Simulation summary

| Compound | Space group | Case | lab value | Theory | Volume [Å³ per atom] |
|---|---|---|---|---|---|
| bcc Nb | - | at 2 GPa | Nb (Im-3m) at ambient pressure: volume 18.07 Å³/atom (diffraction) | MACE-MPA-0 (machine-learned potential) | 18.0 |
| CoNiGeSi | P21 | - | - | PBE | 11.9 |